First-principles data

| formula | space group | case | measured | functional | volume per atom [A^3/atom] |
|---|---|---|---|---|---|
| orthorhombic ordered Sc₀.₅Al₀.₅N | Imma, #74 | - | - | SevenNet-0 (machine-learned potential) | 10.1 |
| orthorhombic W₂Mo | Cmme, #67 | under biaxial strain of +1.2% in the (001) plane | - | DFT (r2SCAN) | 16.1 |
| monoclinic Be₅ZnO₆ | Cm, #8 | under biaxial strain of -1% in the (001) plane | - | DFT-PBE | 7.7 |
| monoclinic CoNiSi₄ | C2/m, #12 | uniaxial strain ∥ [100]: -3.6% | - | DFT-PBEsol | 12.4 |
| PdCo2RuGe2 | P-6m2 | at 10 GPa | - | DFT-PBE | 12.8 |
| 1T-Li₂MnO₂ | - | uniaxial strain ∥ [0001]: +0.5% | unstrained Li2MnO2 (P-3m1): volume 9.38 Å³/atom (diffraction) | SevenNet-l3i5 (machine-learned potential) | 9.6 |
| Li16Nb2N8O | R-3 | +0.75% biaxial strain in the (11-20) plane | - | DFT-PBE | 9.8 |
| La4HfTi3O14 | R-3m | -1.2% biaxial strain in the (0001) plane | - | PET-MAD-S 1.6+D3(BJ) (machine-learned potential) | 12.9 |
| monoclinic TaVO₅ | C2/m, #12 | under biaxial strain of +1% in the (001) plane | unstrained TaVO5 (Pnma): volume 16.19 Å³/atom (diffraction) | DFT-PBE | 16.5 |
| hexagonal MoNBr | P-6m2, #187 | - | - | rVV10 | 15.6 |
| trigonal Sn₄C₃Ge | P3m1, #156 | 8 GPa | - | DFT (LDA) | 17.2 |
| A15 Mo₃Ga | Pm-3n, #223 | 1.5 GPa | Mo3Ga (Pm-3n) at ambient pressure: volume 15.11 Å³/atom (300 K, diffraction) | DFT-PBE | 15.2 |
| tetragonal ordered Hg₀.₅Zn₀.₅Te | P-4m2, #115 | - | - | DFT-PBE | 32.8 |
| trigonal Hf₂S₂SeTe | P3m1, #156 | under biaxial strain of +2.4% in the (0001) plane | - | DFT (LDA) | 23.6 |
| tetragonal Sn₂GeC | P-4m2, #115 | under biaxial strain of +2% in the (001) plane | - | DFT-PBE | 23.0 |
| monoclinic Pd₂Pt₂GeSi₃ | Pm, #6 | - | - | PET-OMat-S (machine-learned potential) | 15.6 |